DFT results

When Al8Te2Se3S3 (Cm) is calculated with rev-vdW-DF2, the volume per atom is 25.4 Å³ per atom.

When SnSiO4 (C2221) is calculated with HSE06, the computed band gap is 4.85 eV.

We ran PBE+D3 on w-boron nitride and found that its computed direct band gap is 8.234 eV. When BN (hexagonal (h-BN), P63/mmc) is measured, the smallest direct gap is 6.4 eV (film, 300 K, photocurrent spectroscopy).

We ran LDA on Ti2PtCu (P4mm) and found that its volume per atom is 14.3 Å³ per atom.

When AlCl3 (C2/m) (+2% biaxial strain in the (001) plane) is calculated with revPBE+D3(BJ), the volume per atom is 22.2 Å³ per atom. When unstrained AlCl3 (C2/m) is measured, the volume is 22.09 Å³/atom (diffraction).

When Co3PtGeSi3 (R3) (+1.5% biaxial strain in the (11-20) plane, other dimensions held) is calculated with PBE (remark: doubtful), the E(ε) − E(0) is 6.845 meV/atom.

We ran PET-OMAD-S (machine-learned potential) on ordered Cd0.5Zn0.5O (R3m) (remark: without LO-TO splitting) and found that its highest optical phonon frequency at Γ is 538 1/cm.

When Mg2ZnO3 (I4/mmm) (+3% shear strain between [001] and [110]) is calculated with LDA, the E(ε) − E(0) is 3.363 meV/atom and the shear component of the stress tensor is 3.846 GPa.